Calculated properties

* Mn3Sn (space group P63/mmc): rVV10 longitudinal sound velocity 5.17 km/s, transverse sound velocity vt 2.68 km/s, θ_Debye 364 K
* LaOs4Sb12 (space group Im-3): optB86b-vdW longitudinal sound velocity 4.33 km/s, transverse sound velocity vt 2.41 km/s, θ_Debye 273 K; vs measured: Debye temperature 270 K (single crystal, calorimetric, relaxation calorimetry)
* B2 TlBr: AM05 longitudinal sound velocity 2.11 km/s, transverse sound velocity vt 1.09 km/s, θ_Debye 115 K; vs measured: longitudinal speed of sound 2.133 km/s (CsCl type, single crystal, 293 K, Hill average of single-crystal constants, ultrasonic pulse), transverse speed of sound 1.096 km/s (CsCl type, single crystal, 298 K, Hill average of single-crystal constants, ultrasonic pulse), Debye temperature 114.5 K (CsCl type, single crystal, 300 K, from elastic constants, Hill average of single-crystal constants, ultrasonic pulse)
* rock-salt NiO: optB88-vdW longitudinal sound velocity 6.73 km/s, transverse sound velocity vt 3.43 km/s, θ_Debye 542 K; vs measured: longitudinal speed of sound 6.58 km/s (298 K), transverse speed of sound 3.68 km/s (293 K), Debye temperature 595 K (single crystal, calorimetric, low-temperature specific heat)
* scheelite LiYF4: r2SCAN+rVV10 longitudinal sound velocity 5.77 km/s, transverse sound velocity vt 2.86 km/s, θ_Debye 416 K
* LuNiSi3 (space group Cmmm, orthorhombic): DFT (r2SCAN) longitudinal sound velocity 6.17 km/s, transverse sound velocity vt 3.71 km/s, θ_Debye 487 K
* LiH (space group Fm-3m, cubic): r2SCAN+D4 longitudinal sound velocity 10.8 km/s, transverse sound velocity vt 7.38 km/s, θ_Debye 1197 K; vs measured: longitudinal speed of sound 10.15 km/s (polycrystal, 298 K, 7Li isotope, Voigt average of single-crystal constants, ultrasound), transverse speed of sound 7.18 km/s (polycrystal, 298 K, 6Li isotope, ultrasound), Debye temperature 1190 K (calorimetric, 7Li isotope, low-temperature value)
* PtTe (space group R-3m): DFT (r2SCAN) longitudinal sound velocity 2.79 km/s, transverse sound velocity vt 1.48 km/s, θ_Debye 165 K
* CdSb-type ZnSb: DFT (LDA) longitudinal sound velocity 4.00 km/s, transverse sound velocity vt 2.27 km/s, θ_Debye 263 K; vs measured: longitudinal speed of sound 3.912 km/s (300 K, Hill average of the ultrasonic elastic constants of Balazyuk et al.), transverse speed of sound 2.206 km/s (polycrystal, 295 K, ultrasonic pulse-echo), Debye temperature 225 K (orthorhombic, 80 K)
* LaPd2As2 (space group I4/mmm, tetragonal): vdW-DF3-opt2 longitudinal sound velocity 4.23 km/s, transverse sound velocity vt 2.03 km/s, θ_Debye 252 K; vs measured: Debye temperature 261 K (calorimetric, low-temperature specific heat)
* Lu (space group P63/mmc, hexagonal): revPBE+D3 longitudinal sound velocity 3.04 km/s, transverse sound velocity vt 1.85 km/s, θ_Debye 201 K; vs measured: longitudinal speed of sound 2.765 km/s (293 K), transverse speed of sound 1.574 km/s (293 K), Debye temperature 183.2 K (0 K, calorimetric)
* scheelite-type SrMoO4 (space group I41/a): revPBE+D3 longitudinal sound velocity 4.87 km/s, transverse sound velocity vt 2.68 km/s, θ_Debye 359 K; vs measured: longitudinal speed of sound 5.106 km/s (298 K, Hill average from single-crystal elastic constants, ultrasonic pulse), transverse speed of sound 2.712 km/s (Hill average from single-crystal elastic constants, ultrasonic pulse), Debye temperature 373 K (calorimetric, relaxation calorimetry)
* Ba4Ag3Ge20 (space group Pm-3n): RPBE longitudinal sound velocity 3.57 km/s, transverse sound velocity vt 1.83 km/s, θ_Debye 207 K; vs measured: Debye temperature 240 K (type-I clathrate, diffraction, single-crystal XRD ADPs)
* YAB (YAl3(BO3)4) (space group R32): SCAN longitudinal sound velocity 9.39 km/s, transverse sound velocity vt 4.95 km/s, θ_Debye 784 K; vs measured: Debye temperature 820 K (calorimetric, approximate value, from 1.5-25 K data, specific heat)
* alpha-Co2SiO4: DFT (r2SCAN) longitudinal sound velocity 7.02 km/s, transverse sound velocity vt 3.63 km/s, θ_Debye 551 K; vs measured: longitudinal speed of sound 7 km/s (300 K, isotropic average from elastic moduli), transverse speed of sound 3.63 km/s (olivine, 298 K, Hill average from measured single-crystal elastic constants, resonance), Debye temperature 548 K (single crystal, from elastic constants, mean sound speed from measured single-crystal elastic constants)
* LiSn2As2 (space group R-3m): revPBE longitudinal sound velocity 3.06 km/s, transverse sound velocity vt 1.58 km/s, θ_Debye 167 K
* α-Zr (space group P63/mmc): revPBE+D3 longitudinal sound velocity 4.63 km/s, transverse sound velocity vt 2.27 km/s, θ_Debye 269 K; vs measured: longitudinal speed of sound 4650 m/s, or 4.65 km/s (hexagonal, 298 K), transverse speed of sound 2.3 km/s, Debye temperature 291 K (low-temperature value)
* Pt: DFT (r2SCAN) longitudinal sound velocity 4.00 km/s, transverse sound velocity vt 1.54 km/s, θ_Debye 210 K; vs measured: longitudinal speed of sound 3.96 km/s (polycrystal, 293 K), transverse speed of sound 1.79 km/s (ultrasonic), Debye temperature 226 K (from elastic constants, from elastic moduli)
* Si: RPBE longitudinal sound velocity 8.65 km/s, transverse sound velocity vt 5.27 km/s, θ_Debye 627 K; vs measured: longitudinal speed of sound 8.97 km/s, transverse speed of sound 5.84 km/s (approximate), Debye temperature 645 K (compiled low-temperature limit)
* matlockite-type BaClF (space group P4/nmm): r2SCAN+D3 longitudinal sound velocity 4.10 km/s, transverse sound velocity vt 2.17 km/s, θ_Debye 253 K
* hexagonal WC (space group P-6m2): BEEF-vdW longitudinal sound velocity 7.01 km/s, transverse sound velocity vt 4.27 km/s, θ_Debye 639 K; vs measured: longitudinal speed of sound 6655 m/s, or 6.655 km/s, transverse speed of sound 3980 m/s, Debye temperature 617 K (from elastic constants, per gram-atom basis, average or preferred value)
* chalcopyrite CdSnP2: vdW-DF3-opt2 longitudinal sound velocity 4.56 km/s, transverse sound velocity vt 2.44 km/s, θ_Debye 273 K; vs measured: Debye temperature 264 K (chalcopyrite)
* α-NbO2: r2SCAN+D4 longitudinal sound velocity 7.83 km/s, transverse sound velocity vt 3.94 km/s, θ_Debye 575 K; vs measured: longitudinal speed of sound 7.877 km/s (tetragonal, 298 K, Hill average from single-crystal constants, ultrasonic pulse), transverse speed of sound 4.041 km/s (tetragonal, 296 K, Hill average from single-crystal constants, ultrasonic pulse), Debye temperature 594.8 K (tetragonal, 296 K, from elastic constants, Hill average of measured single-crystal constants)
* B1 RbCl: RPBE longitudinal sound velocity 2.84 km/s, transverse sound velocity vt 1.63 km/s, θ_Debye 155 K; vs measured: longitudinal speed of sound 3.094 km/s (rock salt, 300 K, Hill average from single-crystal stiffnesses, ultrasonic pulse), transverse speed of sound 1.662 km/s (rock salt, 300 K, Hill average from single-crystal stiffnesses, ultrasonic pulse), Debye temperature 168 K (298 K, from elastic constants, sound velocities)